First-principles data

According to rVV10, rhombohedral ordered Sn₀.₄Ge₀.₆Se₀.₂Te₀.₈ (space group R3m) (biaxially strained by -2.4% in the (11-20) plane, cell otherwise fixed) has a lowest optical phonon at the zone centre (negative if imaginary) of 33.27 cm⁻¹.
At the r2SCAN+SOC level, cubic ordered Zn₀.₇₅Hg₀.₂₅Sn₂ (space group Pm-3m) (remark: doubtful) shows a density of states within about 0.4 eV of the Fermi level of 0.301 states/eV per atom.
In the lab, ZrB2 (P6/mmm) shows a volume of 10.18 Å³/atom (diffraction). At the GGA-PBEsol level, AlB2-type zirconium boride shows a volume of 10.1 Å³ per atom.
When AlN (F-43m) is measured, the smallest direct gap is 5.93 eV (film, spectroscopic ellipsometry). According to M08-SO, AlN (space group F-43m) (+3.6% shear strain between [001] and [110]) has a computed smallest direct gap of 8.341 eV.
According to HSE, Mg2BeSTe2 (space group Imm2) (remark: doubtful) has a hole mass (harmonic mean over directions) of 0.420 m_e.
At the r²SCAN level, monoclinic Cs₃KAuI₂Cl (space group Pm) (at the lattice parameters of Cs₃RbAuI₂Cl) shows a computed band gap of 3.70 eV.
At the HSE level, tetragonal TaTiRu₄Rh₂ (space group P4/mmm) shows a computed band gap of 0.00 eV.
According to GGA-PBEsol, monoclinic La₅ScO₉ (space group Cm) has a highest zone-centre vibration of the computed cell of 598.5 cm⁻¹.
At the SG4 level, orthorhombic LaCd (space group Cmcm) shows a transverse speed of sound in a polycrystal of 1.530 km/s and an elastic Debye temperature of 167.2 K.
According to GGA-PBEsol, hexagonal Ga₃N₂As (space group P6₃mc) has an energy of formation of -0.19 eV per atom.
According to r2SCAN+rVV10, tetragonal CaPt₂B₂C (space group I4/mmm) (at the lattice parameters of SrPt₂B₂C) has a density of states within about 0.2 eV of the Fermi level of 0.129 states/eV per atom.
As measured, unstrained GaTe (C2/m) has a volume of 29.94 Å³/atom (diffraction). At the HSE level, rock-salt gallium monotelluride (space group Fm-3m) (-1% [111] uniaxial strain) shows a volume of 25.1 Å³ per atom.
At the GGA-PBEsol level, monoclinic CdBiS₂Br (space group C2/m) shows a static permittivity of 34.6.
At the r²SCAN level, tetragonal Fe₄Pt₅ (space group I4/mmm) shows a volume of 14.2 Å³ per atom.
According to r²SCAN, monoclinic Y₆Ge₃SeS₂ (space group C2/m) has an energy of formation of -1.69 eV per atom.
According to GW (G0W0@HSE06), Ba2LaTaO6 (space group C2/m) has a computed smallest direct gap of 5.627 eV.
According to r2SCAN+SOC, tetragonal ordered Ta₀.₅Nb₀.₅W₀.₅Mo₀.₅ (space group P4mm) has a density of states within about 0.2 eV of the Fermi level of 0.641 states/eV per atom and a mean Fermi velocity of 6.775 10⁵ m/s.
According to HSE, tetragonal Na₄H₃F (space group I4/mmm) has a computed smallest direct gap of 5.960 eV and a hole mass (harmonic mean over directions) of 1.392 m_e.
At the r²SCAN level, monoclinic ZnC₄H₄O₄ (space group C2) shows a lattice constant a of 7.523 Å, a lattice constant c of 6.240 Å, a density of 2.207 g/cm³, a mean distance to the nearest neighbour of 1.237 Å and a β of the conventional cell of 108.3 °.
At the AM05 level, tetragonal LaPt₂As₂ (space group I4/mmm) shows a volume of 19.9 Å³ per atom.
At the GGA-PBEsol level, orthorhombic GaAl₂BAs₄ (space group Pmm2) (remark: doubtful) shows a static permittivity of 13.4.
According to ωB97X, Ni2GeO6 (space group C2/m) (on the lattice of Pd2GeO6) has a computed band gap of 6.60 eV.
At the r2SCAN+rVV10 level, PdSeO3 (space group P21/m) shows a lowest optical phonon at the zone centre (negative if imaginary) of 101.5 cm⁻¹.
At the PET-OMat-S (machine-learned potential) level, Ru4Ni2Al5Ga (space group I4/mmm) shows an energy of formation of -0.61 eV per atom.
According to rVV10, ZrTiS2Se2 (space group P3m1) has a lowest optical phonon at the zone centre (negative if imaginary) of -55.45 cm⁻¹.
Measurements on unstrained In2S3 (β, I41/amd) find a smallest direct gap of 2.0 eV (300 K, optical). According to GW (G0W0@LDA), rhombohedral diindium trisulfide (space group R-3c) (shear strain of +1.5% between the [0001] and [1-100] directions) has a computed smallest direct gap of 1.411 eV.
According to MACE-MPA-0 (machine-learned potential), Be2GeSiP4 (space group I-4) has an elastic constant C44 of 71.08 GPa, a Poisson's ratio (Hill average) of 0.252, a longitudinal speed of sound in a polycrystal of 7.398 km/s, a transverse speed of sound in a polycrystal of 4.262 km/s and an elastic Debye temperature of 546.1 K.
According to PET-OMat-S (machine-learned potential), trigonal Sn₇Ge₃PbSi (space group P3m1) (4.5 GPa) (remark: without LO-TO splitting) has a top optical phonon of 325 cm⁻¹.
As measured, unstrained Sb (R-3m) has a volume of 30.21 Å³/atom (299 K, diffraction). At the PET-OMAD-S (machine-learned potential) level, rhombohedral elemental antimony (space group R-3m) (biaxially strained by -3% in the (10-10) plane) shows a volume of 28.6 Å³ per atom.
At the PET-OMAD-S (machine-learned potential) level, monoclinic ScSbO₄ (space group P2₁/c) (remark: without LO-TO splitting) shows a top optical phonon of 737 cm⁻¹.
At the PET-MAD-S 1.6 (machine-learned potential) level, Ca5MgLa4 (space group P2/m) shows an energy of formation of 0.02 eV per atom.
At the r²SCAN level, rhombohedral CSi₇ (space group R3) (remark: doubtful: the cells may differ in a second way, such as a distortion that only some of them made, so their differences needn't come from the stated change) shows a volume of 15.7 Å³ per atom.